DFT (LDA) run on MnOsSe2 (manganese osmium selenide) in No. 115 finished: enthalpy of formation = 0.01 eV atom⁻¹
DFT (r2SCAN) run on CoCu2SiTe4 in No. 121 (remark: not the ground state) finished: enthalpy of formation = -0.11 eV atom⁻¹
SOGGA run on Sc2MnAuC (scandium manganese gold carbide) in No. 123 (remark: not the ground state; doubtful: it includes the strain energy of another functional's geometry) finished: enthalpy of formation = -0.52 eV atom⁻¹
hybrid DFT (HSE06) run on Mo-Co compound MoCo3 in No. 187 (remark: doubtful: it relaxed to a cell whose proportions differ from the given one's by over 8%) finished: enthalpy of formation = 0.21 eV atom⁻¹; vs lab value: MoCo3 (P63/mmc): formation enthalpy -21.2 kJ/mol, or -0.05493 eV/atom (298 K, solid-electrolyte emf data)
r2SCAN+D3(BJ) run on HfZr2PtSe8 in C2/m finished: enthalpy of formation = -1.22 eV atom⁻¹
PET-OMAD-S (machine-learned potential) run on Pd6InSb (palladium indium antimonide) in No. 123 finished: enthalpy of formation = -0.47 eV atom⁻¹
SevenNet-0 (machine-learned potential) run on Pd-Ni-Au-In compound PdNi2AuIn6 in No. 6 finished: enthalpy of formation = -0.23 eV atom⁻¹
PET-OMat-S (machine-learned potential) run on ordered CdSn0.5Ge0.5As2 in No. 40 finished: enthalpy of formation = -0.05 eV atom⁻¹
rev-vdW-DF2 run on V3S3Se2Te in No. 156 finished: enthalpy of formation = -0.79 eV atom⁻¹
DFT-PBEsol run on ordered InO3Br0.5Cl0.5 in No. 160 finished: enthalpy of formation = -0.23 eV atom⁻¹
DFT-PBEsol run on FeMn2S4 (iron manganese sulfide) in No. 12 finished: enthalpy of formation = -0.68 eV atom⁻¹
r2SCAN+D3(BJ)-ATM run on C18H10Cl2O2S2 in No. 2 finished: enthalpy of formation = -0.17 eV atom⁻¹
DFT (r2SCAN) run on SnHgAg2STe3 in No. 9 finished: enthalpy of formation = -0.20 eV atom⁻¹
MS2 run on CaW2O6 in P-31m (remark: doubtful: it includes the strain energy of another functional's geometry) finished: enthalpy of formation = -2.28 eV atom⁻¹
DFT-PBEsol run on Sc-Nb-Co compound ScNb3Co8 in No. 160 finished: enthalpy of formation = -0.23 eV atom⁻¹
PET-OMat-S (machine-learned potential) run on Mn-Fe compound MnFe in No. 221 finished: enthalpy of formation = 0.08 eV atom⁻¹
rVV10 run on Cu3Al2InSe6 in C2 finished: enthalpy of formation = -0.42 eV atom⁻¹
MACE-MPA-0 (machine-learned potential) run on Ti-Ag-Au-Ga compound Ti4Ag3AuGa8 in No. 139 finished: enthalpy of formation = -0.31 eV atom⁻¹
DFT-PBEsol run on Zn3HgSe4 in Cm finished: enthalpy of formation = -0.53 eV atom⁻¹
r2SCAN-L run on Rh-Pd-In compound RhPdIn2 in No. 225 finished: enthalpy of formation = -0.46 eV atom⁻¹
SevenNet-l3i5 (machine-learned potential) run on HfTi2Se6 (hafnium titanium selenide) in No. 12 finished: enthalpy of formation = -0.99 eV atom⁻¹
SCAN+rVV10 run on ordered Sr0.5Ca0.5Bi2O4 in No. 8 (remark: doubtful: it includes the strain energy of another functional's geometry) finished: enthalpy of formation = -1.82 eV atom⁻¹
DFT (r2SCAN) run on Co-Ag-In-Bi compound CoAgInBi in No. 31 finished: enthalpy of formation = 0.28 eV atom⁻¹
MACE-MPA-0 (machine-learned potential) run on Au2BeSiTe4 in No. 121 finished: enthalpy of formation = -0.08 eV atom⁻¹